r²SCAN+rVV10 run on CdCl2 in I-42d finished: calculated E_gap = 3.6 eV [lab value: CdCl2 (R-3m): band gap = 6.4 eV (single crystal, near-normal-incidence reflectance)]
an optimally tuned hybrid with spin-orbit coupling run on monoclinic ordered Rb₀.₂₅K₀.₇₅Se in C2, no. 5 finished: calculated E_gap = 4.0 eV
DD-r²SCANH with spin-orbit coupling run on zinc aluminate spinel finished: calculated E_gap = 7.8 eV
r²SCAN+rVV10 run on tetragonal Ag₃TaS₄ in I-42m, no. 121 finished: calculated E_gap = 1.4 eV
PBE run on hexagonal NbRh₅ in P-62m, no. 189 finished: calculated E_gap = 0.0 eV
r²SCAN run on NpAu2Pb in Fm-3m finished: calculated E_gap = 0.0 eV
HSE06 run on YAH (yttrium monoaluminate) finished: calculated E_gap = 5.3 eV
r²SCAN+rVV10 run on monoclinic RbKZrO₃ in C2/c, no. 15 finished: calculated E_gap = 4.1 eV
r²SCAN run on tetragonal LaNi₂ThN₄ in I-42m, no. 121 finished: calculated E_gap = 0.0 eV
HSE06 run on monoclinic In₄Si₃O₈ in C2, no. 5 finished: calculated E_gap = 0.4 eV
HSE06 run on rhombohedral TlSmSe₂ in R-3m, no. 166 (remark: 4f levels left out) finished: calculated E_gap = 1.7 eV
HSE06 run on orthorhombic Ba₂ZnF₆ in Cmce, no. 64 finished: calculated E_gap = 7.4 eV
HSE06 run on trigonal ThSnI₆ in P-31c, no. 163 finished: calculated E_gap = 2.3 eV
HSE06 run on orthorhombic Ge₂N₂S in Cmc2₁, no. 36 finished: calculated E_gap = 3.8 eV
HSE06 run on monoclinic ZnP₂H₂ in C2, no. 5 finished: calculated E_gap = 2.4 eV
HSE06 run on Zn(NH2)2 in I-42d finished: calculated E_gap = 3.9 eV
HSE06 run on orthorhombic Ba₂PdF₆ in Cmce, no. 64 finished: calculated E_gap = 3.9 eV
HSE06 run on InAlWO6 in P312 finished: calculated E_gap = 3.7 eV
r²SCAN run on brannerite-type zinc metavanadate finished: calculated E_gap = 2.6 eV [lab value: band gap = 2.09 eV (powder, diffuse reflectance)]
DD-RSH-CAM with spin-orbit coupling run on triclinic Na₂SiTeO₆ in P-1, no. 2 finished: calculated E_gap = 6.7 eV
HSE06+D3 run on rhombohedral ordered Sc₀.₅Ga₀.₅N in R3m, no. 160 finished: calculated E_gap = 3.4 eV
GW (G0W0@r²SCAN) run on trigonal Sr₂TeCl₂ in P-3m1, no. 164, start: r²SCAN finished: calculated E_gap = 5.0 eV
HSE06 run on defect chalcopyrite mercury selenogallate finished: calculated E_gap = 1.8 eV [lab value: band gap = 1.8 eV (powder, 295 K, diffuse reflectance)]
r²SCAN+rVV10 run on triclinic GaTi₄VO₁₂ in P1, no. 1 finished: calculated E_gap = 1.9 eV
DD-r²SCANH run on orthorhombic aluminum fluoride oxide in Pmmn, no. 59 finished: calculated E_gap = 10.6 eV
PBE run on tetragonal KRh₂As₂ in I4/mmm, no. 139 finished: calculated E_gap = 0.0 eV
GW (G0W0@r²SCAN) run on CaSbO2I in Cmcm, start: r²SCAN finished: calculated E_gap = 4.3 eV
HSE06 run on orthorhombic NaBaSb in Pnma, no. 62 finished: calculated E_gap = 1.4 eV
r²SCAN+U run on orthorhombic cupric chromate in Cmcm, no. 63 finished: calculated E_gap = 0.7 eV
DD-RSH-CAM with spin-orbit coupling run on tetragonal zinc monoselenide in P4/nmm, no. 129 finished: calculated E_gap = 3.2 eV [lab value: ZnSe (F-43m): band gap = 2.7 eV (p-type)]
HSE06 run on monoclinic Li₂PbZn₃Cl₁₂ in P2₁/c, no. 14 finished: calculated E_gap = 2.4 eV
r²SCAN run on monoclinic NaVO₃·H₂O in P2₁, no. 4 finished: calculated E_gap = 3.4 eV